{"compound": "ZnPdTeO₆", "space_group": "P-31c", "method": "DFT (r2SCAN)", "calculated spin-orbit-corrected direct band-gap energy [eV]": 1.95}
{"compound": "Ba₂YBiO₆", "space_group": "Pn-3", "method": "DFT (r2SCAN)", "calculated spin-orbit-corrected direct band-gap energy [eV]": 2.80}
{"compound": "BaCdSbF", "space_group": "P4/nmm", "method": "r²SCAN+rVV10", "calculated spin-orbit-corrected direct band-gap energy [eV]": 0.36}
{"compound": "Ba₃Y₂WO₉", "space_group": "P-3m1", "method": "DFT (r2SCAN)", "calculated spin-orbit-corrected direct band-gap energy [eV]": 2.93}
{"compound": "Ba₅Bi₂O₂", "space_group": "C2/m", "method": "r²SCAN+rVV10", "calculated spin-orbit-corrected direct band-gap energy [eV]": 0.92}
{"compound": "BaSn2IF5", "space_group": "Pmma", "method": "r²SCAN+rVV10", "calculated spin-orbit-corrected direct band-gap energy [eV]": 2.71}
{"compound": "TlBe₂(BO₃)F₂", "space_group": "R32", "method": "DFT (r2SCAN)", "calculated spin-orbit-corrected direct band-gap energy [eV]": 5.28}
{"compound": "filled skutterudite ThFe₄P₁₂", "method": "DFT (r2SCAN)", "calculated spin-orbit-corrected direct band-gap energy [eV]": 0.77}
{"compound": "BiAu₃O₆", "space_group": "C2/m", "method": "DFT (r2SCAN)", "calculated spin-orbit-corrected direct band-gap energy [eV]": 0.85}
{"compound": "BiO₂", "space_group": "Pnna", "method": "DFT (r2SCAN)", "calculated spin-orbit-corrected direct band-gap energy [eV]": 1.56, "measured": "BiO2 (monoclinic, C2/c): optical gap = 2.0 eV (powder, UV-Vis diffuse reflectance)"}
{"compound": "SnGeS₃", "space_group": "P2₁/c", "method": "r²SCAN+rVV10", "calculated spin-orbit-corrected direct band-gap energy [eV]": 1.84, "measured": "band gap = 2.23 eV"}
{"compound": "BiAl2S4", "space_group": "P4/nnc", "method": "DFT (r2SCAN)", "calculated spin-orbit-corrected direct band-gap energy [eV]": 2.08}
{"compound": "HfSnO₄", "space_group": "I4₁md", "method": "DFT (r2SCAN)", "calculated spin-orbit-corrected direct band-gap energy [eV]": 3.02}
{"compound": "SbNS", "space_group": "P2₁/c", "method": "r²SCAN+rVV10", "calculated spin-orbit-corrected direct band-gap energy [eV]": 1.83}
{"compound": "Ag₂HgI₄", "space_group": "I-4", "method": "r²SCAN+rVV10", "calculated spin-orbit-corrected direct band-gap energy [eV]": 1.30, "measured": "Ag2HgI4 (I-4): band gap = 2.45 eV (nanostructure, diffuse reflectance)"}
{"compound": "Mg₃WO₆", "space_group": "P2₁/c", "method": "DFT (r2SCAN)", "calculated spin-orbit-corrected direct band-gap energy [eV]": 3.59}
{"compound": "LaSbF₈", "space_group": "P2₁/m", "method": "DFT (r2SCAN)", "calculated spin-orbit-corrected direct band-gap energy [eV]": 5.07}
{"compound": "Ca₃WN₄", "space_group": "Pnma", "method": "DFT (r2SCAN)", "calculated spin-orbit-corrected direct band-gap energy [eV]": 2.78}
{"compound": "Sb2O3", "space_group": "Pccn", "method": "DFT (r2SCAN)", "calculated spin-orbit-corrected direct band-gap energy [eV]": 2.65, "measured": "band gap = 3.32 eV (powder, UV-Vis diffuse reflectance)"}
{"compound": "Sb4O5Br2", "space_group": "P21/c", "method": "r²SCAN+rVV10", "calculated spin-orbit-corrected direct band-gap energy [eV]": 2.99}
{"compound": "SrHI", "space_group": "P4/nmm", "method": "r²SCAN+rVV10", "calculated spin-orbit-corrected direct band-gap energy [eV]": 3.56}
{"compound": "NbSbF10", "space_group": "P-1", "method": "r²SCAN+rVV10", "calculated spin-orbit-corrected direct band-gap energy [eV]": 5.45}
{"compound": "TaO₂", "space_group": "I4₁/a", "method": "DFT (r2SCAN)", "calculated spin-orbit-corrected direct band-gap energy [eV]": 0.68, "measured": "TaO2 (P42/mnm): band gap = 0.3 eV (film, spectroscopic ellipsometry)"}
{"compound": "AgHf2(PO4)3", "space_group": "R-3c", "method": "DFT (r2SCAN)", "calculated spin-orbit-corrected direct band-gap energy [eV]": 4.30}